At the PBEsol level, Cs2SrV4O12 (P4/mmm) (at 1.5 GPa) shows a static dielectric constant κ of 7.8.
At the PBEsol level, ZrSiC2 (R3m) (+0.8% uniaxial strain along [0001]) (remark: doubtful) shows a static dielectric constant κ of 21.0.
According to PBE+D3(BJ), Janus SnSSe (remark: doubtful) has a static dielectric constant κ of 18.3.
According to PBEsol, rutile GeO2 has a static dielectric constant κ of 13.9. In experiments on it, the static permittivity is 14.5 (single crystal, in the basal plane, infrared reflectance).
At the PBEsol level, rutile ZnF2 (P42/mnm, No. 136) (uniaxially strained by +1.6% along [100]) shows a static dielectric constant κ of 7.8.
According to PBE, rhombohedral Sc3Al2GaN6 (R3, No. 146) has a static dielectric constant κ of 12.4.
At the r²SCAN+D3(BJ)-ATM level, cubic TiO2 (Fd-3m, No. 227) shows a static dielectric constant κ of 6.7. In experiments on TiO2 (phase not stated), the static permittivity is 100 (same at 1 MHz).
At the PBE level, cubic ordered ZnTe0.25Se0.75 (P-43m, No. 215) (under 8 GPa) (remark: doubtful) shows a static dielectric constant κ of 9.8.
At the PBEsol level, tetragonal Cu2CN2 (I4/mmm, No. 139) (-0.75% (100) biaxial strain) (remark: doubtful) shows a static dielectric constant κ of 15.9.
At the PBEsol level, chalcopyrite NaPN2 (-2.4% (001) biaxial strain) shows a static dielectric constant κ of 9.1.
According to PBEsol, h-ScN (uniaxially strained by -2% along [0001]) (remark: doubtful) has a static dielectric constant κ of 24.3. When ScN (Fm-3m) is measured, the static permittivity is 29.5 (film, spectroscopic ellipsometry).
According to PBE, LiBr (P63/mmc) (-1% biaxial strain in the (10-10) plane) has a static dielectric constant κ of 13.1. When unstrained LiBr (Fm-3m) is measured, the static permittivity is 13.2 (table mostly at 300 K).
According to PBEsol, hexagonal CdS (P63/mmc, No. 194) (uniaxially strained by -1% along [11-20]) (remark: doubtful) has a static dielectric constant κ of 29.3. In the lab, unstrained CdS (wurtzite, P63mc) shows a static permittivity of 9.12 (one of two values listed).
At the PBEsol level, tetragonal Ba2ZrSnO6 (P4/mmm, No. 123) (uniaxially strained by +3% along [001], zero transverse strain) shows a static dielectric constant κ of 44.4.
At the PBE level, CuAu-ordered Ga0.5Al0.5N (P-4m2, No. 115) shows a static dielectric constant κ of 9.6.
According to PBE, MgS (P3m1) (-1% biaxial strain in the (0001) plane) has a static dielectric constant κ of 6.7. In experiments on unstrained MgS (rock salt, Fm-3m), the static permittivity is 11.